Calculated properties

CaSiN2 (P212121) was studied in an estimate of Ce³⁺'s light (PBEsol ΔSCF and a learned potential's force constants), where its Ce(III) luminescence Stokes shift (est.) equals 0.18 eV and its estimated FWHM of each of the two Ce³⁺ emission bands at 300 K equals 176 meV.